Simulation summary

crystal; symmetry; method; average volume per atom [Å3/atom]; experimental value
cubic BAs; F-43m; r2SCAN+rVV10; 14; volume = 13.63 Å³/atom (diffraction)
tetragonal MnMo6Ti; I4/mmm, tetragonal; DFT-r2SCAN; 15; -
orthorhombic CdPtBa; Pnma, orthorhombic; DFT-r2SCAN; 27; -
CdAl2Se4; Pmm2; DFT-r2SCAN; 26; CdAl2Se4 (I-4): volume = 25.20 Å³/atom (diffraction)
Chevrel-phase Mo6PbSe6S2; -; DFT-r2SCAN; 21; -
monoclinic AuLi3O3; C2/m, monoclinic; DFT-HSE06; 10; AuLi3O3 (P42/mnm): volume = 10.60 Å³/atom (diffraction)
trigonal RuTiAs; P31m, trigonal; r2SCAN+rVV10; 15; -
cubic MgKBr3; Pm-3m, cubic; DFT-HSE06; 30; -
trigonal ReOsBr6; P-31m, trigonal; DFT-r2SCAN; 30; -
tetragonal TaRhSr2O6; I4/m, tetragonal; r2SCAN+rVV10; 12; -
cubic PSBr3; Pa-3, cubic; r2SCAN+D4; 31; -
hexagonal Pt3Ni2Th; P6/mmm, hexagonal; DFT-r2SCAN; 17; -